Computed values

GFN1-xTB (tight binding) run on Ge5Si7 (P3m1), -1% biaxial strain in the (10-10) plane finished: volume = 22.6 Å^3/atom
r2SCAN meta-GGA run on tantalum carbide (TaC) (P6₃mc, #186) finished: volume = 14.0 Å^3/atom [lab value: TaC (Fm-3m): volume = 11.04 Å³/atom (diffraction)]
r2SCAN+rVV10 run on γ-germanium telluride finished: volume = 26.9 Å^3/atom [lab value: GeTe (Fm-3m): volume = 27.27 Å³/atom (diffraction)]
vdW-DF-cx run on Pt3NiGe2Si2 (Pm), +0.8% biaxial strain in the (010) plane finished: volume = 15.2 Å^3/atom